Simulation summary

| Formula | Space group | System | Method | Remark | Result | observed |
|---|---|---|---|---|---|---|
| cubic ordered Sn0.125Si0.875 | P-43m | uniaxial [110] strain of +1.5% | PET-OMat-S (machine-learned potential) | - | cell volume per atom 22.2 Å³/atom | - |
| YPbPS | P4/mmm | -4.5% biaxial strain in the (001) plane | MACE-MPA-0 (machine-learned potential) | without LO-TO splitting | highest phonon wavenumber at q = 0 (without LO–TO splitting) 246 cm^-1 | - |
| WC-type NbN | - | (11-20) in-plane biaxial strain of -0.75% | DFT (PBE) | - | density of states within about 0.2 eV of the Fermi energy 0.116 states/eV per atom; elastic strain energy 2.868 meV atom⁻¹; average of the two in-plane principal stresses (tension taken as positive) -5.522 GPa | - |
| orthorhombic RuCoIrSi6 | Imm2 | - | PET-OMat-S (machine-learned potential) | - | bulk elastic modulus 168 GPa | - |
| Na3WN3 | Cc | +0.5% biaxial strain in the (010) plane | DFT (PBE) | - | a-axis lattice constant 13.91 Å; lattice parameter b 11.07 Å; c 6.463 Å; density ρ 4.423 g/cm3; average nearest-neighbor distance 2.109 Å; minimum first-shell coordination distance d_min of Na 2.365 Å | Na3WN3 (Cc): a = 13.81, b = 10.983, c = 6.395 Å (diffraction, on the paper's own axes) |
| hexagonal Rh | P63/mmc | - | DFT (PBE) | without LO-TO splitting | highest phonon wavenumber at q = 0 (without LO–TO splitting) 236 cm^-1 | - |
| rhombohedral ordered In0.5GaAl0.5O3 | R3 | (0001) in-plane biaxial strain of +2% | DFT (PBEsol) | - | theoretical energy band gap 1.98 eV | - |
| Au2CuIn3Sn6 | Cm | - | MACE-MPA-0 (machine-learned potential) | - | heat of formation -0.01 eV per atom | - |
| hexagonal ordered Ta0.4Nb0.6C | P-6m2 | - | SevenNet-l3i5 (machine-learned potential) | - | cell volume per atom 11.7 Å³/atom | - |
| NbVS2Se2 | - | 2D sheet | DFT (PBEsol) | - | average nearest-neighbor distance 2.417 Å; vertical distance between the top and bottom atoms 3.268 Å; a-axis lattice constant 3.299 Å; lattice parameter b 5.699 Å; mean distance between the niobium site and the 6 closest atoms 2.481 Å | - |
| rhombohedral ordered Ta0.75Nb0.25Co2 | R3m | FM | r2SCAN meta-GGA | - | theoretical energy band gap 0.00 eV | - |
| cubic InB3N4 | P-43m | - | vdW-DF2 | - | C44 126.5 GPa; Poisson's ratio (Hill) 0.262; empirical-model Hv 19.46 GPa; isotropic aggregate VP 9.078 km/s; transverse acoustic velocity vT in polycrystalline form 5.156 km/s; Debye temperature from elastic wave velocities 829.7 K | - |